Simulation summary

Q: What does GGA-PBE give for LuNaSSe (No. 109) (+1% axial strain in the [110] direction)?
A: The low-frequency dielectric constant is 23.7.

Task: estimate the PBE+U result for Na$_{2}$Mn$_{2}$F$_{7}$ (No. 44).
Answer: atomic volume 13.9 Å^3/atom

Task: estimate the MACE-MPA-0 (machine-learned potential) result for BaPbTi$_{2}$O$_{6}$ (No. 99).
Answer: heat of formation -2.85 eV/atom

Task: estimate the PBEsol+D3 result for InGa$_{2}$Bi$_{3}$ (No. 156) (-1.6% equibiaxial strain in (0001)).
Answer: calculated E$_{g}$ 0.00 eV

Task: estimate the GGA-PBEsol result for Sn$_{6}$SiO$_{8}$ (No. 186) ((0001) plane strained biaxially by -2.4%, remaining dimensions unchanged) (remark: doubtful).
Answer: hole eff. mass (directional harmonic avg.) 1.048 m_0

Task: estimate the AM05 result for K$_{6}$OBr$_{4}$ (No. 167).
Answer: calculated direct band gap 1.990 eV

Task: estimate the PET-MAD-S 1.6+D3(BJ) (machine-learned potential) result for MgO (Pm-3n).
Answer: relative energy (rocksalt phase = 0) 257.9 meV per atom

Task: estimate the GGA-PBEsol result for GdGa3O6 (Cm).
Answer: heat of formation -2.28 eV/atom

Task: estimate the GGA-PBEsol result for Na$_{2}$BaNCl (No. 123).
Answer: near-Fermi-level density of states (DOS, window half-width ≈ 0.2 eV) 0.289 states/eV per atom, shear modulus (VRH average) 20.78 GPa, Hill-averaged Young's modulus 51.01 GPa, C$_{11}$ 65.95 GPa, C$_{12}$ 15.30 GPa and C$_{13}$ 11.52 GPa

Q: What does GGA-PBE give for MnNbP$_{2}$ (No. 164) (under 3 GPa)?
A: The near-Fermi-level density of states (DOS, window half-width ≈ 0.2 eV) is 0.563 states/eV per atom, the Fermi velocity averaged over the Fermi surface is 3.107 10⁵ m/s, the spin polarization near E$_{F}$ is -8.77 % and the maximum local spin moment is 1.957 μB.

Q: What does GGA-PBE give for In$_{2}$ScAlO$_{6}$ (No. 123)?
A: The near-Fermi-level density of states (DOS, window half-width ≈ 0.2 eV) is 0.375 states/eV per atom.

Q: What does PET-OMat-S (machine-learned potential) give for TaMoN (P4/nmm)?
A: The heat of formation is -0.78 eV/atom.

Task: estimate the PBE+D3(BJ) result for CdI2-type titanium ditelluride.
Answer: lattice parameter a 3.688 angstrom, cell length c 6.354 angstrom, D$_{calc}$ 6.723 g cm⁻³ and average nearest-neighbor distance ⟨d$_{NN}$⟩ 2.745 angstrom
In experiments on it, a = 3.764 Å (CdI2 type, X-ray diffraction) and the density is 6.24 g/cm³.

Q: What does PET-OMat-S (machine-learned potential) give for germanium monosulfide (No. 194) (remark: doubtful: it includes the strain energy of another functional's geometry)?
A: The relative total energy (Pnma phase taken as zero) is 114.4 meV per atom.

Task: estimate the PET-OMat-S (machine-learned potential) result for MgRuP$_{2}$ (No. 160).
Answer: atomic volume 20.8 Å^3/atom

Task: estimate the PET-OMAD-S (machine-learned potential) result for hexagonal GaInO3 (P63/mmc).
Answer: atomic volume 11.6 Å^3/atom
Experiment gives it a volume of 11.42 Å³/atom (diffraction).